Within DFT (PBEsol), Ga$_6$P$_5$As (space group P3m1) (+2.25% shear strain between [0001] and [1-100]) (remark: doubtful) is found to have a mean electronic relative permittivity of 10.77 and a long-wavelength refractive index (mean over directions) of 3.282. Within PET-OMAD-S (machine-learned potential), ordered Sn$_{0.25}$Si$_{0.25}$Ge$_{0.5}$ (space group Fmm2) (+3% biaxial strain in the (001) plane) is found to have a volume of 27 Å³/atom. Within r2SCAN+rVV10, ordered HfS$_{0.5}$Se$_{1.5}$ (space group P3m1) (+2% biaxial strain in the (0001) plane) is found to have a calculated band gap of 1.0 eV. Experiment gives unstrained HfS0.5Se1.5 (alloy, P-3m1) a band gap of 1.35 eV (300 K, optical absorption edge). CdZnS2 (space group P3m1) (-2% biaxial strain in the (11-20) plane) was studied in DFT (PBEsol), where its strain normal to the (11-20) plane equals 2.226 %. A 2D form of TiPbPBr (on the lattice of ZrPbPBr) was studied in DFT (PBE), where its calculated band gap equals 0.0 eV. A 2D form of InTe (+1% biaxial strain in its plane) was studied in DFT (PBE), where its energy relative to the unstrained cell equals 1.089 meV/atom and its mean in-plane stress, positive in tension equals 0.495 N/m. Within r2SCAN meta-GGA, a 2D form of BaSiCS (on the lattice of PbSiCS) (remark: doubtful) is found to have an electron affinity of 4.7 eV. Within DFT (PBEsol), B1 ZnO (-0.8% biaxial strain in the (001) plane) (remark: without LO-TO splitting) is found to have a highest zone-center phonon of 264 cm-1. When unstrained ZnO (P63mc) is measured, the highest zone-centre phonon is 551.7 cm⁻¹ (single crystal, 10 K, inelastic neutron scattering).